## trigonal Hg₂Zn₂SSe₃ (space group P3m1)
DFT (PBEsol) results
VRH shear modulus G: 19.55 GPa
aggregate Young's modulus Y (VRH): 52.79 GPa
elastic constant C11: 82.01 GPa
elastic constant C12: 46.80 GPa
elastic constant C13: 40.88 GPa
elastic constant C33: 110.0 GPa

## rhombohedral Cu₄MgP₂ (space group R-3m)
SevenNet-0 (machine-learned potential) results
remark: without LO-TO splitting
highest Γ-point phonon frequency: 274 1/cm

## hexagonal platinum monosulfide (space group P6₃mc)
RPA@r²SCAN results
energy relative to the P42/mmc phase: 583.9 meV/atom

## orthorhombic molybdenum diarsenide (space group Cmc2₁), under 3 GPa
SCAN results
average DOS within approximately ±0.2 eV of the Fermi level: 0.158 states/eV per atom

## rhombohedral MgSr₂AsPO₈ (space group R3m)
HSE06 hybrid DFT results
calculated lowest direct bandgap: 5.627 eV
median energy of optical transitions: 12.86 eV

## tetragonal manganese mononitride (space group I4/mmm), -1% biaxial strain parallel to (001)
PBEsol+DMFT results
largest paramagnetic-state d-shell local moment at long times: 3.158 μ_B
highest instantaneous on-site magnetic moment of the d electrons: 3.435 μ_B

## rhombohedral ZnYPSe (space group R-3m), same cell size and shape as YZnPS
DFT-LDA results
calculated lowest direct bandgap: 0.663 eV

## CoPdNi2Si4 (space group Pm), -1.5% biaxial strain in the (001) plane
r2SCAN meta-GGA results
calculated band gap: 0.0 eV

## C14 Co₂Ta (space group P6₃/mmc)
r2SCAN meta-GGA results
cell volume per atom: 12 Å3/atom
expt.: Co2Ta (Fd-3m): volume 12.59 Å³/atom (diffraction)

## triclinic C₁₀H₆F₆N₂O₂ (space group P-1)
r²SCAN+D3(BJ) results
cell volume per atom: 10 Å3/atom
expt.: volume 10.64 Å³/atom (294 K, diffraction)

## rhombohedral Pd₅Fe (space group R32)
OFR2 results
magnetic moment per atom: 0.8 μB/atom

## tetragonal Ni₂NbV₃ (space group P4/mmm)
r2SCAN meta-GGA results
average DOS within approximately ±0.2 eV of the Fermi level: 1.410 states/eV per atom
elastic constant C11: 226.0 GPa
elastic constant C12: 227.9 GPa
elastic constant C13: 139.9 GPa
elastic constant C33: 301.9 GPa
elastic constant C44: 38.38 GPa

## LiAgGa2Se4 (space group I-4)
HSE06 hybrid DFT results
cell volume per atom: 24 Å3/atom

## orthorhombic Pt₈La₂P (space group Amm2), uniaxially strained by +2.4% along [100]
PET-OMAD-S (machine-learned potential) results
cell volume per atom: 18 Å3/atom

## Zr2Ti2CrN5 (space group Cm), spins up-up-down
DFT (PBEsol) results
calculated band gap: 0.0 eV

## 2H-vanadium disulfide (space group P6₃/mmc)
r²SCAN+D3(BJ) results
average DOS within approximately ±0.2 eV of the Fermi level: 0.165 states/eV per atom
spin polarization ratio near the Fermi energy: -54.90 %
VRH shear modulus G: 31.69 GPa
aggregate Young's modulus Y (VRH): 78.99 GPa
largest on-site spin moment: 1.004 μ_B
Hill-averaged Poisson ratio: 0.246

## tetragonal Pt₂MnTa (space group I4/mmm)
r2SCAN meta-GGA results
average DOS within approximately ±0.2 eV of the Fermi level: 0.560 states/eV per atom
average electron speed at the Fermi level: 4.844 10⁵ m/s
spin polarization ratio near the Fermi energy: -48.16 %
largest on-site spin moment: 3.637 μ_B

## orthorhombic SnPbBaO₄ (space group Cmc2₁)
GAM results
remark: doubtful
me*: 0.58 mₑ

## cubic NiErSb (space group F-43m), same cell size and shape as ErNiBi
PET-OMat-S (machine-learned potential) results
bulk modulus: 70 GPa

## rhombohedral Al₃NiHf₂ (space group R-3m)
MACE-MPA-0 (machine-learned potential) results
VRH shear modulus G: 81.79 GPa
aggregate Young's modulus Y (VRH): 202.7 GPa
elastic constant C11: 244.8 GPa
elastic constant C12: 74.88 GPa
elastic constant C13: 76.40 GPa
elastic constant C33: 220.2 GPa

## Mo16AgAu (space group C2/m)
DFT (PBEsol) results
average DOS within approximately ±0.4 eV of the Fermi level: 0.859 states/eV per atom
VRH shear modulus G: 68.92 GPa
aggregate Young's modulus Y (VRH): 189.6 GPa
Hill-averaged Poisson ratio: 0.375
polycrystalline longitudinal elastic wave velocity vl: 5.625 km s⁻¹
polycrystalline transverse sound velocity: 2.514 km s⁻¹

## CaMoO4 (space group P4/nbm)
B3PW91 results
energy at which optical absorption first reaches 10 per micrometre: 5.557 eV
reflectance at 589 nm: 12.29 %
refractive index at a wavelength of 589 nm: 2.079
k at 589 nm: 0.000
refractive index at a wavelength of 193 nm: 2.647
k at 193 nm: 1.381
expt.: CaMoO4 (powellite, I41/a): refractive index 1.97 (at 589 nm, single listed index)

## rhombohedral zirconium(IV) sulfide (space group R-3m)
DFT-LDA results
elastic constant C33: 41.90 GPa
elastic constant C44: 3.46 GPa
Hill-averaged Poisson ratio: 0.303

## CaB2O4 (space group Cccm)
LAK results
me*: 1.06 mₑ

## trigonal NiAg₂ (space group P-3m1)
vdW-DF2 results
average DOS within approximately ±0.2 eV of the Fermi level: 0.852 states/eV per atom
average electron speed at the Fermi level: 3.725 10⁵ m/s

## cubic Ga₃Y (space group Pm-3m)
DFT-LDA results
average DOS within approximately ±0.4 eV of the Fermi level: 0.383 states/eV per atom

## MnIr2Al4 (space group R-3m)
SevenNet-0 (machine-learned potential) results
lowest optical phonon frequency at Γ (imaginary shown as negative): 78.68 1/cm

## cubic SnRhTiLi (space group F-43m), same cell size and shape as LiZrRhSn
MACE-MPA-0 (machine-learned potential) results
VRH shear modulus G: 34.77 GPa
aggregate Young's modulus Y (VRH): 91.76 GPa
elastic constant C11: 115.2 GPa
elastic constant C12: 69.46 GPa
elastic constant C44: 46.03 GPa
Hill-averaged Poisson ratio: 0.320

## monoclinic BiCeO₂Te (space group P2₁/m)
HSE06 hybrid DFT results
magnetic moment per atom: 0.2 μB/atom

## monoclinic Ti₂Si₂O₇ (space group C2/m)
MACE-MPA-0 (machine-learned potential) results
cell volume per atom: 11 Å3/atom

## cubic As₄SiS₈ (space group F-43m), under 4.5 GPa
HSE06 hybrid DFT results
calculated band gap: 1.6 eV

## 5H-CrBaO₃
r2SCAN meta-GGA results
remark: not the ground state
cell volume per atom: 13 Å3/atom